Computed values

With hybrid DFT (HSE06), we obtain for β-sodium azide (10-10) (8.4 Å film) a theoretical lowest direct bandgap of 2.865 eV.

Calculations on the (11-20) surface of Na3LaCl6 [R-3] (14.0 Å film) with PBEsol+D3(BJ) yield a theoretical lowest direct bandgap of 3.708 eV.

With DFT (LDA), we obtain for the (110) surface of Pb2CdSnTe4 [P4mm] (9.5 Å film) a theoretical lowest direct bandgap of 0.495 eV.

With hybrid DFT (HSE06), we obtain for a (100) film of BaMgAsF (about 11 Å thick (on the ordered crystal's own axes), with P for the outermost As) a theoretical lowest direct bandgap of 2.084 eV.

Calculations on BiPbFr (010) [Imm2, orthorhombic] (10.8 Å film) with hybrid DFT (HSE06) yield a theoretical lowest direct bandgap of 0.927 eV.

With hybrid DFT (HSE06), we obtain for TlAg2AsS4 (010) [I222, orthorhombic] (16.9 Å film) a theoretical lowest direct bandgap of 2.339 eV.

With DFT-PBEsol, we obtain for ordered Sc0.4In0.6N (11-20) [R3m, rhombohedral] (3.5 Å film) a theoretical lowest direct bandgap of 1.328 eV.

With HISS, we obtain for Zn3BeTe4 [I-42m, tetragonal] a theoretical lowest direct bandgap of 3.066 eV.

Calculations on SnTi2Ca2O8 (110) [C2/m, monoclinic] (15.8 Å film) with DFT (r2SCAN) yield a theoretical lowest direct bandgap of 3.424 eV.

With DFT (LDA), we obtain for SnPb4Te5 (100) [I4/mmm, tetragonal] (4.5 Å film) a theoretical lowest direct bandgap of 0.945 eV. Experimentally, Pb0.8Sn0.2Te (alloy, Fm-3m) has a band gap of 0.21 eV (300 K, p-type, electrolyte contact, near-surface region, capacitance-voltage extrapolation).

With DFT (r2SCAN), we obtain for ZnCd2SeTe2 (010) [Cmc21, orthorhombic] (11.4 Å film) a theoretical lowest direct bandgap of 1.749 eV.

With hybrid DFT (HSE06), we obtain for TlFrCl3 (110) [Fm-3m, cubic] (11.7 Å film) a theoretical lowest direct bandgap of 1.976 eV.

With DFT-PBEsol, we obtain for ordered CdS0.75Te0.25 (010) [Cm, monoclinic] (8.5 Å film) a theoretical lowest direct bandgap of 1.682 eV.

With HSEsol, we obtain for chalcopyrite CGSe (110) [I-42d, tetragonal] (7.9 Å film) a theoretical lowest direct bandgap of 2.076 eV. Experimentally, bulk CuGaSe2 (I-42d) has a band gap of 1.63 eV.

Calculations on the (110) surface plane of scandium orthoniobate (ScNbO4) [C2/c, monoclinic] (9.0 Å film) with DFT (LDA) yield a theoretical lowest direct bandgap of 3.070 eV. As measured, ScNbO4 (P2/c) has an optical gap of 4.8 eV (from a fit with excitons, not a Tauc plot, at room temperature, by diffuse reflectance, on a powder).

With r²SCAN+D3(BJ), we obtain for Y2Ge3N4O3 (100) [P-421m, tetragonal] (7.8 Å film) a theoretical lowest direct bandgap of 1.137 eV.